Crystal; Symmetry; Case; Functional; Remark; Result; experiment
ZnSiO3; #155; -3% uniaxial strain along [0001]; MACE-MPA-0 (machine-learned potential); -; volume 9.0 Å³/atom; unstrained ZnSiO3 (C2/c): volume = 11.05 Å³/atom (diffraction)
CdSnO2 (cadmium tin oxide); #129; -; LDA; -; volume 19.1 Å³/atom; -
Ag3YBr6 (silver yttrium bromide); #225; -; PBE; doubtful: the gap is so narrow that the bands may be inverted; hole mass (harmonic mean over directions) 0.611 m_e; -
2H-WSSe; -; at 1 GPa; r²SCAN+D3(BJ); -; volume 18.8 Å³/atom; -
MgZn5S6 (magnesium zinc sulfide); #8; +2% uniaxial strain along [001]; PBE; -; "energy relative to the unstrained cell 1.753 meV/atom; uniaxial stress, positive in tension 1.433 GPa"; -
ZnSnO3; C2/m; +1.5% uniaxial strain along [001]; rigid-ion Morse (force field); -; "energy relative to the unstrained cell 1.031 meV/atom; uniaxial stress, positive in tension 1.844 GPa"; -
LaYAl2O6 (lanthanum yttrium aluminum oxide); #121; -; r2SCAN; -; "density 5.979 g/cm³; mean distance to the nearest neighbour 1.998 Å; lattice constant a 5.272 Å; lattice constant c 7.549 Å; mean distance from the Y site to its 12 nearest neighbours 2.652 Å"; -
Ni4GeSi3; #146; +1.2% uniaxial strain along [1-100]; PBE; -; "density of states within about 0.2 eV of the Fermi level 0.380 states/eV per atom; energy relative to the unstrained cell 0.586 meV/atom; uniaxial stress, positive in tension 1.393 GPa"; -
Ti2NbN3 (titanium niobium nitride); #164; -; PET-OMat-S (machine-learned potential); -; elastic constant C44 167.8 GPa; -
CsYCdSe3; Cmcm; -; MACE-MPA-0+D3(BJ) (machine-learned potential); -; volume 30.8 Å³/atom; volume = 30.91 Å³/atom (153 K, diffraction)
SnGe3; P-3m1; +4.5% biaxial strain in the (0001) plane; GFN1-xTB (tight binding); -; volume 28.0 Å³/atom; -
MnTiPSb; P3m1; at 2 GPa; LDA; -; "density of states within about 0.2 eV of the Fermi level 0.769 states/eV per atom; mean Fermi velocity 2.370 10⁵ m/s; spin polarisation near the Fermi level -31.57 %; largest spin moment on one atom 2.174 μB"; -
Hf3CN2; P21/m; +2% biaxial strain in the (001) plane, other dimensions held; PBEsol; -; calculated band gap 0.00 eV; -
Ti2VS2Se4; P3m1; -0.75% uniaxial strain along [1-100]; PBE+D3(BJ); -; net moment 0.11 μB/atom; -
ZrHf3C3As; #47; -; PBE; -; volume 14.5 Å³/atom; -
NbAlN2 (niobium aluminum nitride); #164; -2.4% biaxial strain in the (0001) plane; r2SCAN; -; lowest optical phonon at the zone centre (negative if imaginary) 236.2 cm⁻¹; -
NiAgAl2 intermetallic; #160; -1.5% biaxial strain in the (0001) plane; PW91; -; "density of states within about 0.2 eV of the Fermi level 0.471 states/eV per atom; mean Fermi velocity 5.290 10⁵ m/s; mean in-plane stress, positive in tension -3.307 GPa"; -
TlYS2 (thallium yttrium sulfide); #166; on the lattice of TlBiS2; GLLB-SC; -; hole mass (harmonic mean over directions) 0.399 m_e; -
cubic CaF2; -; -; LDA; without LO-TO splitting; top optical phonon 339 cm-1; highest zone-centre phonon = 323 cm⁻¹ (fluorite, single crystal, 300 K, Raman spectroscopy)
CuCrTaO4 (copper chromium tantalum oxide); #91; -; PBE+U; -; "lattice constant a 6.278 Å; lattice constant c 9.598 Å"; -
Co3Ti3Ge2Si; #174; -; MACE-MPA-0 (machine-learned potential); without LO-TO splitting; top optical phonon 409 cm-1; -
TiTaSi2; R-3m; -; PBE; -; lowest optical phonon at the zone centre (negative if imaginary) 159.8 cm⁻¹; -
hexagonal Gd2O3; P-3m1; -; r2SCAN; doubtful: it includes the strain energy of another functional's geometry; energy of formation -3.69 eV/atom; Gd2O3 (Ia-3): formation enthalpy = -1819.6 kJ/mol (298.15 K)
Zn2SeS; P-4m2; +2% biaxial strain in the (001) plane; PBE; -; lowest optical phonon at the zone centre (negative if imaginary) 71.87 cm⁻¹; -
Cr2PAs; #187; -; optB88-vdW; doubtful: it includes the strain energy of another functional's geometry; energy of formation -0.23 eV/atom; -
MgCd4Te5 (magnesium cadmium telluride); #44; -; HSE06@PBE; -; calculated smallest direct gap 1.569 eV; -
hexagonal LiO; P63/mmc; +1% uniaxial strain along [11-20], other dimensions held; HSE06@PBE; -; calculated band gap 4.43 eV; unstrained LiO (P63/mmc): optical gap = 3.0 eV (powder, 295 K, UV/Vis diffuse reflectance)
Ge5Si3; R3m; +3% biaxial strain in the (0001) plane, other dimensions held; LDA; -; mean in-plane stress, positive in tension 5.410 GPa; -
BaPbZr2O6 (barium lead zirconium oxide); #6; -; PBEsol; -; volume 14.6 Å³/atom; -
AuTe2I; Pmma; +1.5% uniaxial strain along [001], other dimensions held; PBE; -; "energy relative to the unstrained cell 1.025 meV/atom; uniaxial stress, positive in tension 0.671 GPa"; -
AuAg2In intermetallic; #156; -; PET-OMat-S (machine-learned potential); -; bulk modulus 68 GPa; -
Mg3Co3MnO8; R-3m; -; PBE+U; -; "lattice constant a 5.997 Å; lattice constant c 14.76 Å"; -